- wurtzite InP: r2SCAN+rVV10 computed band gap 1.13 eV [observed: InP (P63mc): band gap = 1.42 eV (nanostructure, 300 K, photoluminescence)]
- Au₃Hf [I4/mmm]: r2SCAN meta-GGA computed band gap 0.00 eV
- Sn₂CaLi₂Te₄ [R3̄m]: HSE06 hybrid DFT computed band gap 1.58 eV
- Tm₃NdS₆ [P2₁/m]: r2SCAN meta-GGA (remark: 4f levels left out) computed band gap 1.32 eV
- β-GaS: HSE06 hybrid DFT computed band gap 2.31 eV [observed: band gap = 2.53 eV (beta polytype, hexagonal, 300 K, photomodulated reflectance)]
- Nb₃PrO₉ [Pna2₁]: HSE06 hybrid DFT (remark: 4f levels left out) computed band gap 3.66 eV
- Sr2CaF6 [P3112]: r2SCAN+rVV10 computed band gap 7.59 eV
- SiO2 [P6222]: HSE06 hybrid DFT computed band gap 7.50 eV [observed: SiO2 (amorphous): band gap = 9.1 eV]
- Al₂GaLiO₂N₂ [P4̄m2]: HSE06 hybrid DFT computed band gap 4.78 eV
- FeBa₂S₄ [Pnma]: HSE06+D3 computed band gap 0.25 eV
- CuGeP₁₄ [P1̄]: HSE06 hybrid DFT computed band gap 1.86 eV
- TiZrZn₂N₄ [Pc]: HSEsol computed band gap 2.66 eV
- AlYO₃ perovskite: r2SCAN meta-GGA computed band gap 6.26 eV
- MnLa₂BaO₅ [I4/mcm]: r2SCAN+U computed band gap 2.75 eV
- Al₇CuZr₄ [R3̄m]: r2SCAN meta-GGA computed band gap 0.00 eV
- chalcopyrite AlAgTe₂: HSEsol computed band gap 2.09 eV [observed: band gap = 2.2 eV (chalcopyrite)]